First-principles data

Calculations on orthorhombic SrNiCO4 (Ccc2) with PBE+U yield a magnetization M of 0.00 μ_B/atom.
Calculations on monoclinic TaVS5 (Pm) (at 6 GPa) with SCAN yield a magnetization M of 0.01 μ_B/atom.
With GGA-PBE, we obtain for rhombohedral AgSbV2O6 (R3) a magnetization M of 0.20 μ_B/atom.
With r2SCAN meta-GGA, we obtain for orthorhombic ordered MnGa0.5Al0.5 (Pmmm) (spins ferromagnetic) a magnetization M of 1.35 μ_B/atom.
With DFT-LDA, we obtain for CaCu5-type lanthanum pentanickel a magnetization M of 0.00 μ_B/atom.
With LDA (VWN), we obtain for Co2Pd (P-3m1) a magnetization M of 1.25 μ_B/atom.
With DFT-LDA, we obtain for monoclinic MoVSe4 (Pc) (on the lattice of ZrVSe4) a magnetization M of 0.18 μ_B/atom.
With r2SCAN meta-GGA, we obtain for MnFe4Co2Ni3 (P4mm) a magnetization M of 2.00 μ_B/atom.
Calculations on tetragonal MnPtPd2Ni4 (P4mm) with GGA-PBEsol yield a magnetization M of 0.74 μ_B/atom.
Calculations on CrMnCuGa (P4mm) (at 12 GPa) with r2SCAN meta-GGA yield a magnetization M of 0.00 μ_B/atom.
Calculations on orthorhombic Rh2Co4Ni (Imm2) (-1.6% biaxial strain in the (100) plane) with GGA-PBE yield a magnetization M of 1.11 μ_B/atom.
Calculations on Ag2Mn2Ge2O7 (Ama2) with r2SCAN meta-GGA yield a magnetization M of 0.00 μ_B/atom.
With r2SCAN meta-GGA, we obtain for monoclinic Zn2Cr3MnO8 (C2/m) a magnetization M of 0.07 μ_B/atom.
Calculations on orthorhombic Ag2CdFeF7 (Imma) with r2SCAN meta-GGA yield a magnetization M of 0.00 μ_B/atom.
Calculations on tetragonal DyPt2Si2 (P4/nmm) (on the lattice of LaPt2Si2) with GGA-PBEsol yield a magnetization M of 0.93 μ_B/atom.
Calculations on hexagonal Co2RhNiP2 (P-62m) with r2SCAN meta-GGA yield a magnetization M of 0.26 μ_B/atom.
Calculations on L12 Fe3Pt with r2SCAN meta-GGA yield a magnetization M of 2.29 μ_B/atom. Experiment gives Fe3Pt (Pm-3m) a saturation moment per atom of 2.2 μB (Cu3Au (L1_2) type, ordered, extrapolated to 0 K, magnetization).
Calculations on rhombohedral KTiSe2 (R3m) (-3% biaxial strain in the (0001) plane) with AM05 yield a magnetization M of 0.00 μ_B/atom.
With WC, we obtain for AuVC2O6 (R-3) a magnetization M of 0.20 μ_B/atom.
Calculations on CoAgCu2 (P4/mmm) (at 5 GPa) with GGA-PBEsol yield a magnetization M of 0.41 μ_B/atom.
With r2SCAN meta-GGA, we obtain for Mn2AlGa2 (Cmmm) a magnetization M of 1.27 μ_B/atom.
With r2SCAN meta-GGA, we obtain for monoclinic SbVO3F (P21/c) a magnetization M of 0.17 μ_B/atom.
Calculations on tetragonal AgNiRhF6 (P42nm) with PBE+U yield a magnetization M of 0.22 μ_B/atom.
Calculations on a freestanding sheet of vanadium ditelluride with GGA-PBE (remark: doubtful) yield a magnetization M of 0.22 μ_B/atom.
With HSE03, we obtain for a sheet of Mn2AsPO6 (remark: not the ground state) a magnetization M of 1.00 μ_B/atom.
With GGA-PBEsol, we obtain for NbV3O8 (Cmmm) a magnetization M of 0.33 μ_B/atom.
Calculations on cubic MnCo3 (Pm-3m) (on the lattice of MnZn3) with GGA-PBEsol yield a magnetization M of 2.11 μ_B/atom. In experiments on unstrained Co0.75Mn0.25 (alloy, Fm-3m), the saturation moment per atom is 0.5 μB (magnetisation).
With r2SCAN meta-GGA, we obtain for gupeiite (triiron silicide) a magnetization M of 1.67 μ_B/atom. Measurements on it find a saturation moment per atom of 1.27 μB (D0_3, 6.5 K, bulk, prepared at 800 C).
With GGA-PBE, we obtain for orthorhombic Fe2CuNi5 (Pmmm) (-0.5% biaxial strain in the (001) plane) a magnetization M of 1.11 μ_B/atom.
With DFT-LDA, we obtain for orthorhombic CrTiHfN3 (Imm2) (+1% biaxial strain in the (001) plane) a magnetization M of 0.31 μ_B/atom.
Calculations on orthorhombic HfNbTi2O8 (Cmm2) (+4.5% shear strain between [100] and [001]) with GGA-PBEsol yield a magnetization M of 0.07 μ_B/atom.
With r2SCAN meta-GGA, we obtain for MoTiCr2N4 (P2/m) (on the lattice of HfTiCr2N4) (remark: doubtful) a magnetization M of 0.43 μ_B/atom.